DFT results

| Crystal | Symmetry | System | observed | Theory | Remark | Result |
|---|---|---|---|---|---|---|
| Ba3Lu4O9 | R32 | +1% biaxial strain in the (0001) plane | - | DFT (PBEsol) | - | minimum optical phonon frequency ω_min at the Γ point (imaginary modes negative) 22.44 cm-1; average high-frequency dielectric constant 4.401; polarization-averaged long-wavelength refractive index 2.098; birefringence (ne − no) 0.038 |
| BaCuAgSnS₃Se | P1 | - | - | DFT (PBEsol) | - | ΔEf -0.78 eV per atom |
| HfTaCoNi | Amm2 | - | - | HSE06 hybrid DFT | without LO-TO splitting | highest Γ-point phonon frequency 249 cm-1 |
| InGa2P3 | C222 | - | - | PET-MAD-S 1.6+D3(BJ) (machine-learned potential) | - | average κL at room temperature 40.70 W m-1 K-1; lattice thermal conductivity (κxx + κyy + κzz)/3 at room temperature with one isotope per element 41.99 W m-1 K-1 |
| SrO₂ (strontium peroxide) | Immm | - | SrO2 (I4/mmm): volume 13.76 Å³/atom (diffraction) | mBEEF | - | mean atomic volume 15.7 A^3/atom |
| Fe3Co4Ge2 | P-3m1 | - | - | DFT (PBEsol) | - | N(E) within ~0.2 eV of EF 0.636 states/eV per atom; spin polarization P close to the Fermi level -30.03 %; Voigt–Reuss–Hill shear modulus 87.15 GPa; Young's modulus (Voigt–Reuss–Hill average) 230.2 GPa; elastic stiffness coefficient c11 370.6 GPa; elastic stiffness coefficient c12 156.4 GPa |
| Ag₃NbSeTe₃ | R3m | - | - | PET-OMat-S (machine-learned potential) | - | minimum optical phonon frequency ω_min at the Γ point (imaginary modes negative) 26.57 cm-1 |
| Mn-Au compound MnAu₅ | Cmmm | - | - | vdW-DF-C09 | doubtful: it includes the strain energy of another functional's geometry | ΔEf 0.01 eV per atom |